First-principles data

Q: What does CHGNet 0.3.0 (machine-learned potential) give for monoclinic HfO2 (P21/c, #14)?
A: The average volume per atom is 11.7 A^3/atom.
In the lab, HfO2 (P21/c) shows a volume of 11.53 Å³/atom (diffraction).